First-principles data

Formula & Symmetry & System & Functional & Result & experimental value \\
\hline
galena (lead sulphide) & No. 225 & - & PET-OMat-S (machine-learned potential) & V/N 27 Å^3/atom & volume 25.98 Å³/atom (200 K, diffraction) \\
potassium hexafluoroarsenate (KAsF$_6$) & No. 148 & - & HSE06@PBE & calculated direct gap E$_g$,dir 7.994 eV & - \\
Hf$_2$S$_2$Se$_4$Zr & - & two-dimensional crystal & PBEsol & mixing enthalpy ΔH$_{mix}$ with respect to Hf$_2$ZrSe$_6$ and Hf$_2$ZrS$_6$ in the same 2D structure -0.457 meV per atom & - \\
Pb4CdTe5 & I4/m & (110) surface, 21.2 Å film & r²SCAN & surface formation energy 0.3 J m-2 & - \\